Simulation summary

When ZrAs (P63/mmc) is measured, the volume is 20.16 Å³/atom (diffraction).
Task: estimate the r2SCAN result for ZrAs (Fm-3m).
Answer: V/N 20.4 Å^3/atom

Q: What does MACE-MPA-0 (machine-learned potential) give for Fe3Co4PtPd4 (Pmm2, no. 25)?
A: The V/N is 13.4 Å^3/atom.